Computed values

an optimally tuned hybrid with spin-orbit coupling predicts that NaCuS (#194) has a calculated VBM–CBM gap of 1.95 eV.
DFT (PBE) gives Ca5TlGe2 (#140) a calculated VBM–CBM gap of 0.00 eV.
DFT (r2SCAN) gives Y4SiAs3 (#221) a calculated VBM–CBM gap of 0.00 eV.
rev-vdW-DF2 predicts that CaSn2As2 (R-3m) has a calculated VBM–CBM gap of 0.00 eV.
In experiments on DyOCl (P4/nmm), the optical gap is 5.72 eV (tetragonal PbFCl-type, powder, diffuse reflectance spectroscopy). hybrid DFT (HSE06) predicts that tetragonal DyOCl (remark: 4f levels left out) has a calculated VBM–CBM gap of 6.42 eV.
hybrid DFT (HSE06) predicts that CeCl2F6 (#5) has a calculated VBM–CBM gap of 2.32 eV.
HSE06+D3 gives LuTeCl (#63) a calculated VBM–CBM gap of 1.57 eV.
DD-r²SCANH predicts that Ca2Ti3O8 (#12) has a calculated VBM–CBM gap of 5.25 eV.
r²SCAN+rVV10 predicts that ThBiPo (Pnma) has a calculated VBM–CBM gap of 0.00 eV.
DD-r²SCANH with spin-orbit coupling gives NaReO4 (#88) a calculated VBM–CBM gap of 6.87 eV.
DFT (r2SCAN) gives NaMg3In4 (#123) a calculated VBM–CBM gap of 0.00 eV.
DFT (r2SCAN) predicts that CuHgS2 (#122) has a calculated VBM–CBM gap of 0.00 eV.
As measured, CoPS (pyrite-type derivative, tetragonal) has a band gap of 0.4 eV (298 K). DFT (r2SCAN) predicts that CoPS (#31) has a calculated VBM–CBM gap of 0.38 eV.
DFT (r2SCAN) gives WAsSe (#12) a calculated VBM–CBM gap of 0.00 eV.
hybrid DFT (HSE06) gives Zn3Al2Sb2Te3 (#1) a calculated VBM–CBM gap of 2.10 eV.
DFT (PBE) gives Ti3MoC4 (I4/mmm) a calculated VBM–CBM gap of 0.00 eV.
Measurements on InO(OH) (Pmn21) find an optical gap of 3.7 eV (at an unstated temperature, by diffuse reflectance, on a powder). hybrid DFT (HSE06) gives InO(OH) (Cmc21) a calculated VBM–CBM gap of 3.49 eV.
Experimentally, SrGa2O4 (phase not stated) has an optical gap of 4.7 eV (optical absorption). hybrid DFT (HSE06) gives SrGa2O4 (#227) a calculated VBM–CBM gap of 3.80 eV.
Experiment gives Rb2Te (phase not stated) a band gap of 3.3 eV. HSE06+D3 gives Rb2Te (Pnma) a calculated VBM–CBM gap of 2.72 eV.
DFT (r2SCAN) gives LuNiSi (#62) a calculated VBM–CBM gap of 0.00 eV.
hybrid DFT (HSE06) predicts that HgO2 (#58) has a calculated VBM–CBM gap of 2.21 eV.
hybrid DFT (HSE06) predicts that BaGaGeH (P3m1) has a calculated VBM–CBM gap of 0.87 eV.
DFT (r2SCAN) gives LiRh2Ge (#225) a calculated VBM–CBM gap of 0.00 eV.
hybrid DFT (HSE06) predicts that Li2CuAs (F-43m) has a calculated VBM–CBM gap of 1.44 eV.